When SrPd2In [P63/mmc, No. 194] (uniaxially strained by -1% along [11-20]) is calculated with r2SCAN meta-GGA, the V/N is 23.7 Å3/atom.
We ran PET-OMAD-S (machine-learned potential) on BaGa2S2Se2 [Cccm, No. 66] and found that its V/N is 26.8 Å3/atom.
As measured, AlAsO4 (P3121) has a volume of 13.61 Å³/atom (173 K, diffraction). When AlAsO4 [P3121] is calculated with DFT (PBEsol), the V/N is 13.9 Å3/atom.
We ran r2SCAN+D3(BJ)-ATM on Ge2SSe3 [C2] and found that its V/N is 26.3 Å3/atom.
When SrCdO2 [P3121, No. 152] is calculated with r2SCAN meta-GGA, the V/N is 17.9 Å3/atom.
When SiGe2 [Pnnm, No. 58] is calculated with GAM, the V/N is 17.6 Å3/atom.
When YScGa2 [Amm2, No. 38] is calculated with r2SCAN meta-GGA, the V/N is 22.0 Å3/atom.
Experiment gives Nb2Se (C2/m) a volume of 18.51 Å³/atom (diffraction). When Nb2Se [P4/nmm, No. 129] is calculated with r2SCAN+D3(BJ), the V/N is 18.8 Å3/atom.
When HfPt2Au [I4/mmm, No. 139] (biaxial ε∥ = -0.5%, (001) plane) is calculated with HSE06 hybrid DFT, the V/N is 16.5 Å3/atom.
We ran r2SCAN meta-GGA on Mg4PdAl [I422] and found that its V/N is 19.5 Å3/atom.
We ran r2SCAN+D3(BJ)-ATM+SOC on Sr2AuAl [R3m, No. 160] and found that its V/N is 35.1 Å3/atom.
We ran HSE06 hybrid DFT on La2CuZnAl6 [P4mm] and found that its V/N is 20.0 Å3/atom.
When CaSnO3 (Pm-3m) is measured, the volume is 10.97 Å³/atom (diffraction). When cubic CaSnO3 is calculated with r2SCAN meta-GGA, the V/N is 13.0 Å3/atom.
When NiSn3Pb [C2221, No. 20] is calculated with r2SCAN meta-GGA, the V/N is 24.6 Å3/atom.
We ran r2SCAN meta-GGA on Al3GaP2N2 [I4/mmm, No. 139] and found that its V/N is 12.7 Å3/atom.
When CaAu3Si [I4mm, No. 107] is calculated with HISS (remark: doubtful: it relaxed to a cell whose proportions differ from the given one's by over 8%), the V/N is 20.5 Å3/atom.
We ran PET-OMAD-S (machine-learned potential) on Hf5Ga2C3 [R-3m, No. 166] and found that its V/N is 15.2 Å3/atom.
We ran DFT-LDA on Y2AgAu [Fm-3m, No. 225] and found that its V/N is 21.8 Å3/atom.
We ran DFT (PBEsol) on Mg2Cd3S3Te2 [R3m, No. 160] (uniaxially strained by -0.8% along [11-20]) and found that its V/N is 27.5 Å3/atom.
We ran vdW-DF3-opt1 on Ge4S3Te [R3m] and found that its V/N is 24.4 Å3/atom.
When SnSi4Ge [Cm, No. 8] is calculated with HSE06 hybrid DFT, the V/N is 22.7 Å3/atom.
As measured, Cu2GeSe3 (Cc) has a volume of 21.48 Å³/atom (293 K, diffraction). We ran PET-OMat-S (machine-learned potential) on orthorhombic Cu2GeSe3 [Imm2] and found that its V/N is 22.3 Å3/atom.
When Ca2Ga3 [Immm, No. 71] is calculated with MACE-MPA-0 (machine-learned potential), the V/N is 23.4 Å3/atom.
We ran HSE06+D3(BJ) on Sn3PtS4Se2Te2 [P1] and found that its V/N is 23.3 Å3/atom.